Computed values

## tetragonal TiSrO3
WC results
remark: doubtful: it includes the strain energy of another functional's geometry
E_f: -3.26 eV per atom
lab value: TiSrO3 (Pm-3m): formation enthalpy = -1672.4 kJ/mol (298 K)

## Mg2Zn3O5 (Imm2), -0.75% biaxial strain in the (001) plane
DFT (LDA) results
strain energy per atom: 0.355 meV atom⁻¹
average of the two in-plane principal stresses (tension taken as positive): -0.656 GPa

## Ti3GeO8 (Pm, monoclinic)
DFT (r2SCAN) results
atomic volume: 15.4 Å^3/atom

## Bi2Se2Te, two-dimensional (2D) nanosheet
DFT (LDA) results
remark: doubtful
conduction band minimum below the vacuum level: 5.23 eV

## GaY3Li4Se8 (R3m, rhombohedral)
DFT (PBEsol) results
remark: doubtful
hole eff. mass (directional harmonic avg.): 1.301 m₀

## chalcopyrite CuInS2 (I-42d), +1.5% uniaxial strain along [110], other dimensions held
CHGNet 0.3.0 (machine-learned potential) results
strain energy per atom: 0.965 meV atom⁻¹
uniaxial normal stress (compression negative): 0.902 GPa

## ScLaSe3 (P3m1, trigonal)
DFT (PBEsol) results
electron effective mass: 1.35 m₀

## B2 AlCo (Pm-3m, cubic)
DFT (LDA) results
DOS within ~0.2 eV of EF: 0.382 states/eV per atom
Voigt–Reuss–Hill shear modulus: 125.5 GPa
Young's modulus (Voigt–Reuss–Hill average): 314.1 GPa
elastic constant C11: 326.3 GPa
elastic constant C12: 153.3 GPa
elastic constant C44: 161.0 GPa
lab value: Young's modulus = 300 GPa

## ordered ZnS0.5Se0.5 (P-4m2, tetragonal), (001) biaxial strain, ε = +1%
CHGNet 0.3.0+D3(BJ) (machine-learned potential) results
softest optical mode frequency at q = 0 (negative if unstable): 103.0 cm^-1

## GaBN2 (Pmm2, orthorhombic), at a pressure of 3 GPa
rev-vdW-DF2 results
calculated band gap Eg: 2.36 eV

## GaAlNP (P3m1)
r2SCAN+rVV10 results
remark: without LO-TO splitting
highest phonon wavenumber at q = 0 (without LO–TO splitting): 678 cm^-1

## 1T-GeSe2, at the lattice parameters of SnSe2
vdW-DF-cx results
remark: doubtful
DOS within ~0.2 eV of EF: 0.408 states/eV per atom

## Ba2PCl (R-3m, rhombohedral), uniaxial strain ∥ [1-100]: +4.5%, transverse dimensions constant
HSE06@PBE results
calculated minimum vertical band gap: 1.729 eV

## CoMnB2 (P21/m, monoclinic)
DFT (PBEsol) results
remark: not the ground state
E_f: -0.45 eV per atom

## BaSrHfTiO6 (P4/nmm), -2.25% biaxial strain in the (001) plane
DFT (r2SCAN) results
calculated minimum vertical band gap: 2.267 eV

## NaScF4 (R-3m, rhombohedral), uniaxial strain ∥ [0001]: +2.4%, transverse dimensions constant
DFT (PBE) results
strain energy per atom: 1.073 meV atom⁻¹
uniaxial normal stress (compression negative): 1.849 GPa

## rock-salt ZrN
revPBE results
atomic volume: 12.2 Å^3/atom
lab value: volume = 11.99 Å³/atom (diffraction)

## NbMo (Cmmm), +3% biaxial strain in the (100) plane, other dimensions held
DFT (PBE) results
remark: without LO-TO splitting
highest phonon wavenumber at q = 0 (without LO–TO splitting): 205 cm^-1

## ScInN2 (C2/m), -0.5% biaxial strain in the (001) plane
DFT (PBEsol) results
remark: doubtful
hole eff. mass (directional harmonic avg.): 0.551 m₀

## BiSbI6 (R3, rhombohedral)
PET-MAD-S 1.6+D3(BJ) (machine-learned potential) results
remark: without LO-TO splitting
highest phonon wavenumber at q = 0 (without LO–TO splitting): 154 cm^-1

## Al4SrO7 (C2/c, monoclinic)
HSE06@PBE results
calculated band gap Eg: 5.59 eV
lab value: Al4SrO7 (C2/c): optical gap = 5.11 eV (powder, doped with 15% Dy3+, combustion synthesis, UV absorption)

## MoTi (Cmmm, orthorhombic), uniaxially strained by +0.5% along [010]
DFT (LDA) results
remark: without LO-TO splitting
highest phonon wavenumber at q = 0 (without LO–TO splitting): 244 cm^-1

## SnSr2GeF8 (P4mm, tetragonal)
r2SCAN+rVV10 results
electron effective mass: 0.71 m₀

## ordered Cd0.5Zn0.5S (P3m1, trigonal), (10-10) biaxial strain, ε = +1.2%
PBE0@PBE results
calculated minimum vertical band gap: 2.796 eV

## Pd2ThH2 (P6/mmm, hexagonal)
SevenNet-0 (machine-learned potential) results
remark: doubtful: it relaxed to a cell whose proportions differ from the given one's by over 8%; without LO-TO splitting
highest phonon wavenumber at q = 0 (without LO–TO splitting): 1168 cm^-1

## TiWC (R3m, rhombohedral)
PET-MAD-S 1.6 (machine-learned potential) results
atomic volume: 12.5 Å^3/atom

## tetragonal InAgS2, (110) biaxial strain, ε = -2%
r2SCAN+rVV10 results
calculated minimum vertical band gap: 0.787 eV
lab value: unstrained InAgS2 (chalcopyrite, I-42d): band gap = 1.9 eV (direct, at unspecified low temperature, electroreflectance)

## ordered Hg0.25Zn0.75S (P3m1, trigonal), (0001) biaxial strain, ε = +1.5%
HSE06@PBE results
calculated band gap Eg: 1.74 eV

## In3B3N4P2 (P3m1, trigonal)
vdW-DF-cx results
calculated band gap Eg: 0.00 eV

## Hf4CN3 (Pm-3m, cubic)
DFT (r2SCAN) results
atomic volume: 11.7 Å^3/atom

## W2CrReO12 (Imm2)
PET-OMat-S (machine-learned potential) results
remark: without LO-TO splitting
highest phonon wavenumber at q = 0 (without LO–TO splitting): 1000 cm^-1

## AlGaInP3 (Cm, monoclinic), Cm ordering, 57% unlike pairs
PET-OMAD-S+D3(BJ) (machine-learned potential) results
energy per atom referenced to the Cm-ordered phase with 71% unlike pairs: 9.029 meV atom⁻¹